{"compound": "Au2AgZn", "space_group": "#123", "system": "at p = 12 GPa", "method": "PBEsol", "average volume per atom [Å³ per atom]": 15}
{"compound": "BiSbSe2Te", "space_group": "P21/m", "system": "at 1 GPa", "method": "rVV10", "remark": "without LO-TO splitting", "highest Γ-point phonon frequency [cm^-1]": 173, "observed": "BiSbSe2Te (alloy, R-3m) at ambient pressure: highest zone-centre phonon 186.6 cm⁻¹ (5 K, Raman)"}
{"compound": "CaNi2Si2N", "space_group": "#139", "method": "PBEsol", "average volume per atom [Å³ per atom]": 13}
{"compound": "In2Ga3N5", "space_group": "I-4m2", "method": "PBEsol", "v_t (polycrystal) [km/s]": 3.459, "Debye temperature (elastic) [K]": 489.9}
{"compound": "Ba3SrAg4Se6", "space_group": "#8", "system": "(100) in-plane biaxial strain of -0.5%", "method": "HSE06", "distance from strontium to the furthest atom in its first coordination sphere [angstrom]": 3.208, "out-of-plane strain normal to (100) [%]": 0.429}
{"compound": "Ti3Pd2", "space_group": "#139", "method": "PET-MAD-S 1.6 (machine-learned potential)", "remark": "without LO-TO splitting", "highest Γ-point phonon frequency [cm^-1]": 275}
{"compound": "PbRuTeO6", "space_group": "P312", "method": "LDA", "remark": "doubtful: it includes the strain energy of another functional's geometry", "E_f [eV atom⁻¹]": -1.4}
{"compound": "Fe2Co3Ge", "space_group": "#164", "method": "HSE06", "K_0 [GPa]": 190}